formula  space group  expt.  functional  result
Co₂SnSe₄  No. 111  -  r²SCAN  energy of formation -0.34 eV/atom
PbBO₃  No. 148  -  r²SCAN  theoretical least direct gap 2.46 eV
LiCN  P63mc  -  r²SCAN  net moment 0.00 μB/atom
TlPbBiF6  P3  -  r²SCAN  volume 16.1 Å³/atom
LiScAs₂O₇  No. 5  -  HSE06  theoretical least direct gap 6.00 eV
Hg₉O₆Br₂  No. 2  -  r2SCAN+D4  energy of formation -0.39 eV/atom
RaIn2Te4  Cccm  -  r²SCAN  energy of formation -0.97 eV/atom
CuCrF6  P21/m  -  r2SCAN+U  net moment 0.00 μB/atom
Tl₂CoFeTe₄  No. 121  -  r²SCAN  largest atomic moment 3.36 μB; magnetisation 0.05 T; lead of parallel spins over the best other order -204 meV per magnetic atom
Mn₂TiWO₆  No. 146  -  r²SCAN  density 6.65 g/cm³; cohesive energy 5.94 eV/atom; states at Fermi level 0.239 per eV per atom
AgZrIO₆  No. 149  -  HSE06+D3  theoretical least direct gap 2.39 eV; density 5.50 g/cm³; energy above competing phases 278 meV/atom
MnRhGe  Ima2  -  r²SCAN  energy of formation -0.53 eV/atom
Gd(OH)₂Cl  No. 11  volume 12.16 Å³/atom (293 K, diffraction)  r2SCAN+rVV10  volume 11.8 Å³/atom
Mg2Hg2SF6  Fd-3m  -  r²SCAN  net moment 0.00 μB/atom
BaYMn₂O₆  No. 12  -  r²SCAN  energy of formation -2.77 eV/atom
HoPdSb  No. 216  -  r²SCAN  energy of formation -1.25 eV/atom
Al(OH)₃  No. 157  Al(OH)3 (P21/c): cohesive energy 4.4381 eV per atom (enthalpy of atomisation at 298.15 K); Al(OH)3 (gibbsite, P21/c): density 2.34 g/cm³  r2SCAN+rVV10  density 2.51 g/cm³; cohesive energy 4.62 eV/atom
Ruddlesden-Popper Sr₂TiO₄  -  -  r2SCAN+rVV10  net moment 0.00 μB/atom
InSiI₅  No. 1  -  r2SCAN+rVV10  density 4.35 g/cm³; energy above competing phases 42 meV/atom; cohesive energy 2.56 eV/atom
CrTiNbO₆  No. 102  -  r2SCAN+U  largest atomic moment 2.41 μB; magnetisation 0.00 T; lead of parallel spins over the best other order -3 meV per magnetic atom
HfTa2Ge  I41/amd  -  GGA-PBE  net moment 0.00 μB/atom
MnSiN2  P-4m2  MnSiN2 (β-NaFeO2 type, Pna21): density 4.22 g/cm³ (directly measured, not X-ray)  r2SCAN+rVV10  density 4.48 g/cm³; energy above competing phases 49 meV/atom; cohesive energy 5.51 eV/atom
MnFeCoRh  F-43m  -  r²SCAN  volume 12.8 Å³/atom
TlCu2VS4  I-4  -  r²SCAN  density 3.97 g/cm³; energy above competing phases 48 meV/atom; cohesive energy 3.97 eV/atom